DFT results

Formula  Space group  Case  Method  Result  measured
galena (lead monosulfide)  -  -  rev-vdW-DF2  a-axis lattice constant 5.965 Å  a = 5.92 Å (NaCl type, 298 K)
tetragonal CsPb₂Br₅  -  -  optB88-vdW  heat of formation -1.24 eV atom⁻¹  -
orthorhombic silicon(IV) sulfide  Ibam  -  r2SCAN+D3  V/N 24.3 Å3/atom  volume 24.65 Å³/atom (diffraction)
B20 cobalt monosilicide  -  -  DFT (PBEsol)  V/N 10.5 Å3/atom  -
monoclinic Zn₂Te₃O₈  C2/c  -  DFT-LDA  V/N 13.8 Å3/atom  volume 14.82 Å³/atom (diffraction)
A15 Mo₃Al  Pm3̄n  -  MACE-MPA-0 (a learned potential that was trained on PBE), at its own relaxed structure and not DFT's  V/N 15.3 Å3/atom  -
CeS  Fm-3m  -  optB88-vdW  heat of formation -2.17 eV atom⁻¹  formation enthalpy -459.4 kJ/mol, or -2.381 eV/atom (298 K)
Heusler Pd₂MnSn  -  -  MS2  net magnetization 1.08 μ_B/atom  saturation moment per atom 1.058 μB (saturation magnetisation)
monoclinic Na₂CdGe₂S₆  Cc  on the r2SCAN structure  G0W0@r2SCAN  computed Eg (direct) 4.09 eV  -
tetragonal YVO₄ (yttrium vanadate)  I4₁/amd  on the r2SCAN structure  PBE0  computed Eg (direct) 5.26 eV  band gap 3.8 eV (zircon, single crystal, optical absorption and reflectance)
rhombohedral elemental antimony  -  -  HSEsol  a-axis lattice constant 4.290 Å; c 11.256 Å  a = 4.301, c = 11.232 Å (A7, 78 K)
tetragonal Mn₃O₄ (manganomanganic oxide)  I4₁/amd  -  vdW-DF3-opt2  computed band-gap energy 0.72 eV  -
pseudo-hollandite TlCr₅Se₈  -  -  B3LYP  computed band-gap energy 1.38 eV  -
strontiofluorite (strontium difluoride)  -  -  OFR2  sound velocity, longitudinal 5.45 km s⁻¹; S-wave velocity VS 3.03 km s⁻¹; Debye characteristic temperature 399 K  longitudinal speed of sound 5.248 km/s (fluorite, 295 K, Hill average of single-crystal constants, ultrasonic pulse), transverse speed of sound 2.844 km/s (fluorite, 300 K, Hill average of single-crystal constants, ultrasonic pulse), Debye temperature 378 K (cubic, single crystal)
strontium hexaferrite (SrM)  -  -  PBE0  computed Eg (direct) 3.86 eV  smallest direct gap 1.7 eV
cubic LuN (lutetium(III) nitride)  Fm3̄m  on the r2SCAN structure  HISS  computed Eg (direct) 2.13 eV  smallest direct gap 1.55 eV (optical absorption edge)